DFT results

| formula | space group | system | theory | remark | result | lab value |
|---|---|---|---|---|---|---|
| rhombohedral SnLa3O6(0001) | R-3, #148 | top layer half a layer of Sn, then 3 O | r2SCAN | - | outer atoms move out from slab middle (Sn) 0.13 Å | - |
| tetragonal Rh2CaP2(001) | I4/mmm, #139 | top layer half a layer of Ca, then P | r2SCAN | - | tensile surface stress averaged over directions 2.6 N/m | - |
| hexagonal perovskite Ta4Ba5O15 | - | Ba vacancy, site 1a at 0 0 0, in the growth that favours it most | r²SCAN with HSE06 band edges | - | formation energy with Fermi level in mid gap 0.85 eV | - |
| AgPb4O4Cl | P4/n | (110) surface, ending in Pb over O | r²SCAN+rVV10 | - | tensile surface stress averaged over directions -0.1 N/m | - |
| Ag2GaAlS4 | I-4 | N on S's site | r²SCAN with HSE06 band edges | - | transition level above valence band (0/-1) 0.85 eV; transition level below conduction band (0/-1) 1.86 eV | - |
| rhombohedral BiSbAs2 | R3m, #160 | - | r²SCAN+rVV10 | - | layer thickness between outermost nuclei 5.23 Å; layer strain when freed -0.7 %; layer spacing in the crystal 8.05 Å; shortest contact between layers 3.70 Å | - |
| sillenite-type Bi12GeO20(110) | - | top layer half a layer of Bi, then 3 O, from the bulk band edges | r2SCAN | - | electron affinity 2.8 eV | - |
| cubic SnHfSrBaO6(100) | F-43m, #216 | top layer BaSrO2, then HfSnO4, from the bulk band edges | HSE06 | - | electron affinity -0.7 eV | - |
| CeRu4P12 | Im-3 | (211) surface, ending in half a plane of P over P, P, P and Ru2P2, from the bulk band edges | r2SCAN | - | ionization energy 5.2 eV | - |
| monoclinic MoErO4F | P21/c, #14 | substitutional Co on the Mo site | HSE06 | 4f levels left out | transition level above valence band (+1/0) 0.88 eV; transition level below conduction band (+1/0) 4.36 eV; transition level above valence band (0/-1) 1.83 eV; transition level below conduction band (0/-1) 3.41 eV; transition level above valence band (-1/-2) 2.43 eV; transition level below conduction band (-1/-2) 2.81 eV | - |
| LaPdBi | F-43m | O on Bi's site | r²SCAN+rVV10 with HSE06 band edges | - | transition level above valence band (+1/0) 0.46 eV; transition level below conduction band (+1/0) 0.01 eV | - |
| Cu0.65Ag0.35GaTe2 | I-42d | random alloy | HSE06 | - | gaps to the conduction edge at other points (zone-boundary point k = (0.5, 0.5, 0)) 1.59 eV | - |
| Mo2SeS3 | P3m1 | - | r²SCAN+rVV10 | - | computed band gap 0.8 eV | Mo2SeS3 (alloy, P63/mmc): optical gap = 1.79 eV (1 layer, photoluminescence) |
| bismuthinite (Bi2S3) | Pnma | F on S's site, site 4c at 0.21 0.25 0.31 | HSE06 | further charges may be stable | transition level above valence band (+1/-1) 1.94 eV; transition level below conduction band (+1/-1) 0.04 eV | - |
| orthorhombic PbOHI | Pnma, #62 | substitutional C on the O site | r²SCAN with HSE06 band edges | further charges may be stable | unpaired electrons (charge +4) 0.00; unpaired electrons (charge +3) 1; unpaired electrons (charge +2) 0.00; unpaired electrons (charge +1) 1; unpaired electrons (charge -1) 1; unpaired electrons (charge -2) 0.00 | - |
| BaNi2P4 | I4/mmm | (101) surface, ending in half a plane of Ba over NiP | r2SCAN | - | work function 2.6 eV | - |